First-principles data

At the optB88-vdW level, K2SO4 (Pnma, #62) shows an elastic tensor component C33 of 65.1 GPa, an elastic tensor component C44 of 14.3 GPa and an elastic tensor component C66 of 21.6 GPa. At the PBE0 level, Sc5Pb3 (P63/mcm) shows an atomic volume of 24.1 Å³/atom. In experiments on Sc5Pb3 (P63/mcm), the volume is 23.90 Å³/atom (diffraction).